When a (0001)-oriented surface of trigonal RbLa2PS2 in P-3m1 is calculated with r2SCAN+rVV10 (remark: about 2.6 eV more on a face of like energy), the depth of the valence band maximum below the vacuum level in semilocal DFT is 1.64 eV and the χ (semilocal DFT) is 0.21 eV. When rhombohedral perovskite lanthanum aluminum oxide is calculated with r2SCAN+rVV10, the cell volume per atom is 11 Å³/atom. When LaAlO3 (R-3c) is measured, the volume is 10.85 Å³/atom (diffraction). When Dy2O2(O2) in C2/m is calculated with hybrid DFT (HSE06) (remark: 4f levels left out), the theoretical band-gap energy is 5.7 eV. We ran DFT (r2SCAN) on delta-gadolinium disilicate in Pnma (remark: the magnetic order is undecided) and found that its magnetic moment is 0.0 μB/atom. When beta-tin(II) tungstate is calculated with hybrid DFT (HSE06), the cell volume per atom is 18 Å³/atom. When SnWO4 (Pnna) is measured, the volume is 13.65 Å³/atom (diffraction). We ran r2SCAN+rVV10 on a (1-20)-oriented surface of triclinic SiC2H4F4 in P-1 and found that its surface energy per unit area is 0.1 J m⁻². We ran DFT (r2SCAN) on hexagonal Tm6MgSb2 in P-62m and found that its cell volume per atom is 27 Å³/atom. We ran DFT (r2SCAN) on trigonal Co3RuPd2 in P-3m1 (remark: the magnetic order is undecided) and found that its magnetic moment is 0.0 μB/atom.